Compound  Symmetry  Method  Volume [Å³/atom]  experiment
Sn2TeO7  P-1  r2SCAN+rVV10  11.7  -
Rh2NiGe  Fm-3m  DFT-r2SCAN  12.9  -
V2BC  Cmcm  r2SCAN+rVV10  9.1  -
RaIr2  P6/mmm  DFT-PBE  27.3  -
Zr2Ga3Te  Cmcm  r2SCAN+rVV10  19.9  -
YTeCl  Pmmn  vdW-DF-cx  32.4  -
AmO  Fm-3m  DFT-r2SCAN  16.0  -
KSrRu4P4  Cmmm  DFT-r2SCAN  19.0  -
Ca4Bi2Te  I-42d  r2SCAN+rVV10  31.1  -
InTe2  C2/m  r2SCAN+rVV10  35.1  -
KAuTe  P6_3/mmc  r2SCAN+rVV10  30.3  volume = 30.36 Å³/atom (diffraction)
pyrochlore Sc2Si2O7  -  DFT-r2SCAN  9.1  Sc2Si2O7 (C2/m): volume = 11.47 Å³/atom (diffraction)
La4Rh6Pd7  Im-3m  DFT-r2SCAN  18.5  -
Rh3Ir2Sn2P  I4mm  DFT-r2SCAN  18.4  -
NaInO2  R-3m  DFT-r2SCAN  12.3  -
α-CeIr2Si2  -  DFT-r2SCAN  17.0  volume = 17.00 Å³/atom (diffraction)
TiGeSe  P4/nmm  r2SCAN+rVV10  16.9  -
CuCdI3  R-3m  optB86b-vdW  32.0  -
K2Sn2S5  C2/c  r2SCAN+rVV10  26.1  -
Cd3Sc2O6  C2/m  DFT-r2SCAN  13.1  -
BaPd  Pm-3m  DFT-PBE  29.6  -
FeSnSb  Fmmm  DFT-r2SCAN  20.0  -
TbNiAl  P-62m  DFT-r2SCAN  18.0  volume = 18.21 Å³/atom (diffraction)
Hf4MoC3N2  R-3m  DFT-r2SCAN  11.7  -